{"formula": "Ni₂TeO₆", "sg": "P312, No. 149", "xc": "DFT-PBE", "maximum local moment m_max [Bohr magnetons]": 1.45, "magnetization [T]": 0.00, "lowest energy among non-FM spin configurations, referenced to FM [meV per magnetic atom]": -29}
{"formula": "LiBiO₂", "sg": "C2/c, No. 15", "xc": "DFT-r2SCAN", "ΔEf [eV atom⁻¹]": -1.55}
{"formula": "D023 ZrAl₃", "expt.": "volume = 17.26 Å³/atom (diffraction)", "xc": "DFT-r2SCAN", "atomic volume [Å3/atom]": 17.2}
{"formula": "YAu₈In", "sg": "Pm, No. 6", "xc": "DFT-PBE", "bulk modulus B [GPa]": 112}
{"formula": "Cs₃LiPt₂Se₄", "sg": "Immm, No. 71", "xc": "DFT-HSE06", "calculated bandgap energy [eV]": 1.81}
{"formula": "Ti₂NbRu", "sg": "P4/nmm, No. 129", "xc": "DFT-PBEsol", "magnetic moment per atom [Bohr magnetons per atom]": 0.00}
{"formula": "SrMn2O4", "sg": "P-1", "xc": "r2SCAN+U+rVV10", "atomic volume [Å3/atom]": 13.2}
{"formula": "Tl₃Sb₂O₄F", "sg": "Cm, No. 8", "xc": "vdW-DF-cx", "atomic volume [Å3/atom]": 20.8}
{"formula": "scheelite-type YTaO₄", "expt.": "YTaO4 (P2/c): optical gap = 5.1 eV (at an unstated temperature, from absorption and luminescence, on a powder)", "xc": "r2SCANh", "calculated bandgap energy [eV]": 5.88}
{"formula": "Cs₂Os₂O₉", "sg": "P1, No. 1", "xc": "DFT-r2SCAN", "crystallographic density Dx [g cm⁻³]": 5.17, "decomposition energy ΔEd (compound minus competing phases) [meV per atom]": -13, "cohesion energy [eV atom⁻¹]": 4.66}
{"formula": "Ce₂Ti₃Si₄", "sg": "P2₁/c, No. 14", "xc": "DFT-PBE", "ΔEf [eV atom⁻¹]": -0.74}
{"formula": "LaTa7N2", "sg": "P4/mmm", "xc": "DFT-r2SCAN", "crystallographic density Dx [g cm⁻³]": 13.41, "decomposition energy ΔEd (compound minus competing phases) [meV per atom]": 279, "cohesion energy [eV atom⁻¹]": 7.26, "N(EF) [per eV per atom]": 0.75}